LaF3 (space group Pnma) by r²SCAN => cell volume per atom 14.3 Å³ per atom [observed: LaF3 (P-3c1): volume = 13.69 Å³/atom (diffraction)]
B3IrS3 (space group #148) by r²SCAN => formation energy -0.23 eV/atom
molybdenum trichloride oxide (space group #113) by r2SCAN+U+rVV10 => ρ_calc 3.25 g cm⁻³, ΔE vs. competing phases -19 meV atom⁻¹ [observed: MoOCl3 (monoclinic, P21/c): density = 3.151 g/cm³ (single crystal, X-ray density, X-ray diffraction)]
FeTi (space group #221), double counting: fixed, kelvin: 600 by PBEsol+DMFT at 600 K with a fixed double counting => proportion of states on the magnetic ions at the poorer edge of the DMFT band gap, defined as 0 if the gap is absent or set by a broad band 0.0 %
geikielite (magnesium titanium trioxide) (space group #148) by HSE06 => calculated electronic band gap 5.32 eV [observed: band gap = 3.7 eV (298 K)]
Rb2Fe5O8 (space group C2) by r²SCAN => formation energy -1.57 eV/atom
NaMnP (space group P4/nmm) by r²SCAN => ρ_calc 3.22 g cm⁻³, ΔE vs. competing phases -161 meV atom⁻¹, cohesive energy (E_coh) 3.28 eV/atom [observed: density = 3.13 g/cm³ (Cu2Sb type, measured density)]
F6Mn2Ni (space group #10) by r2SCAN+U => largest site-resolved magnetic moment 4.26 μ_B, magnetic polarization J 0.84 T, ferromagnetic stabilization energy relative to the lowest competing magnetic order -23 meV per magnetic atom
Al2CaCd2 (space group #139) by r²SCAN => calculated electronic band gap 0.00 eV
RbSe2Y (space group #166) by r2SCAN+rVV10 => ρ_calc 4.57 g cm⁻³, ΔE vs. competing phases -173 meV atom⁻¹, cohesive energy (E_coh) 4.69 eV/atom
K2AgBi (space group P63/mmc) by r2SCAN+rVV10 => total magnetic moment per atom 0.00 μ_B/atom
La5Sm3Mg2Cu2 (space group F-43m) by r²SCAN (remark: 4f moments left out; the magnetic order is undecided) => largest site-resolved magnetic moment 0.04 μ_B, magnetic polarization J 0.02 T, abs((N_↑ − N_↓)/(N_↑ + N_↓)) at EF 15 %
BrF3Si (space group #39) by rev-vdW-DF2 => cell volume per atom 21.5 Å³ per atom
CuZnZr (space group #74) by r²SCAN => cell volume per atom 15.9 Å³ per atom
Al7Be2Pt6 (space group #164) by r²SCAN => cell volume per atom 15.2 Å³ per atom
Cs3Gd2O5 (space group #6) by r²SCAN => calculated electronic band gap 2.12 eV
Cs2RbCrO4 (space group P21) by r²SCAN => formation energy -2.01 eV/atom
Mn2O4Sr (space group #88) by r²SCAN => total magnetic moment per atom 0.00 μ_B/atom
Ca2FeMnO5 (space group #46) by r2SCAN+U => largest site-resolved magnetic moment 3.67 μ_B, magnetic polarization J 0.00 T, ferromagnetic stabilization energy relative to the lowest competing magnetic order -113 meV per magnetic atom
Bi2BrClS2 (space group #25) by HSE06 => calculated min. direct gap 2.29 eV
beta1-Mg3Nd by r²SCAN (remark: 4f moments left out) => total magnetic moment per atom 0.00 μ_B/atom
Ni2PtO4 (space group Cmmm) by r²SCAN => largest site-resolved magnetic moment 1.61 μ_B, magnetic polarization J 0.00 T, ferromagnetic stabilization energy relative to the lowest competing magnetic order -133 meV per magnetic atom
TiBe (space group Pm-3m) by PBE => cell volume per atom 12.6 Å³ per atom
Na2O6SbTa (space group #225) by PBE => ρ_calc 5.93 g cm⁻³, ΔE vs. competing phases 60 meV atom⁻¹, cohesive energy (E_coh) 5.23 eV/atom
Mo2N6Nb3 (space group #187) by PBE => cell volume per atom 10.4 Å³ per atom
H4K2Mg (space group #139) by r2SCANh => cell volume per atom 15.5 Å³ per atom [observed: volume = 15.82 Å³/atom (diffraction)]
KSrNbTcO6 (space group F-43m) by r²SCAN => ρ_calc 5.46 g cm⁻³, cohesive energy (E_coh) 5.84 eV/atom
CoSi(PO4)2 (space group C2) by r²SCAN => bulk modulus B 18 GPa
NaLi3(SO4)2 (space group C2) by HSE06 => calculated min. direct gap 7.65 eV, ρ_calc 2.43 g cm⁻³, ΔE vs. competing phases 48 meV atom⁻¹
Cu2O4W (space group #42) by HSE06 => formation energy -1.40 eV/atom
Fe9Si4Ti3 (space group #221) by PBE => formation energy -0.58 eV/atom
CrLa2MoO6 (space group #148) by r²SCAN => cell volume per atom 12.4 Å³ per atom